First-principles data

LiGe (P4/mmm), wavelength: 633, thickness: 10 by PBEsol → lowest plasma energy ħω_p over all polarisations 7.05 eV, principal plasma energy ratio ħω_p,mid/ħω_p,max 1, power reflection coefficient at 633 nm 88 %, Q_LSP (−ε′/ε″) at 633 nm 3.13, color coordinate L* 91, a* 4
Cl2Ge2Se3 (Imm2, no. 44) by r²SCAN+D4 → ρ_calc 3.82 g/cm³
M'-LuO4Ta (P2/c, no. 13) by r²SCAN → ΔHf -3.52 eV/atom
Br2NbSe2 (C2/m, no. 12) by r²SCAN → calculated Kane parameter Ep for the transition across the lowest direct bandgap 0.06 eV
HfO3Pb (R3c, no. 161) by HSE06 → calculated VBM–CBM gap 4.18 eV; vs measured: HfO3Pb (perovskite, Pbam): band gap 3.4 eV (optical measurement)
As2K3O14V3 (P31m, no. 157) by r²SCAN (remark: without LO-TO splitting) → ω_max(Γ) 1028 cm-1
AuPbTl (F-43m, no. 216) by PBEsol → ρ_calc 12.58 g/cm³, Fermi-level density of states 0.42 per eV per atom
BiO6ScSr2 (R-3, no. 148) by r²SCAN → ΔHf -2.67 eV/atom
F3FeK (Cmmm, no. 65) by r²SCAN+U → net magnetic moment μ 0.00 μB per atom
Mg2Mo5N9Zn2 (R3m, no. 160) by r²SCAN → ρ_calc 7.19 g/cm³, decomposition energy (negative if stable) 41 meV per atom, E_coh per atom 5.01 eV/atom, Fermi-level density of states 0.18 per eV per atom
CNa2O3 (Cc, no. 9) by r²SCAN (remark: without LO-TO splitting) → ω_max(Γ) 1454 cm-1; vs measured: CNa2O3 (C2/m): highest zone-centre phonon 1425 cm⁻¹ (film, 80 K, infrared absorption)
BrMg2P (Pna21, no. 33) by r²SCAN+rVV10 → net magnetic moment μ 0.00 μB per atom
Ba2H2I3Na (I4/mmm, no. 139) by r²SCAN → net magnetic moment μ 0.00 μB per atom
ordered Sc0.5Al0.5N (P3m1, no. 156), wavelength: 1064 by at 1064 nm, r²SCAN carried to HSE06's gap by Miller's rule → maximum phase-matched effective nonlinear coefficient at 1064 nm 7.26 pm/V, squared phase-matched non-linear coefficient over refractive index cubed at 1064 nm 3.85 pm²/V², d_powder(1064 nm) 7.32 pm/V, largest nonlinear optical coefficient d at 1064 nm with all waves polarised in the same direction 9.58 pm/V
cubic GeTe by r²SCAN with independent particles and optB86b-vdW's gap → ion-clamped dielectric constant within the independent-particle approximation (IPA) 77.50, spread of the absorption onset energy E_onset between polarisations 0.00 eV; vs measured: GeTe (R3m): electronic permittivity 37 (crystalline, degenerate p-type)
La4N2Se3 (C2/c, no. 15) by r²SCAN+rVV10 → net magnetic moment μ 0.00 μB per atom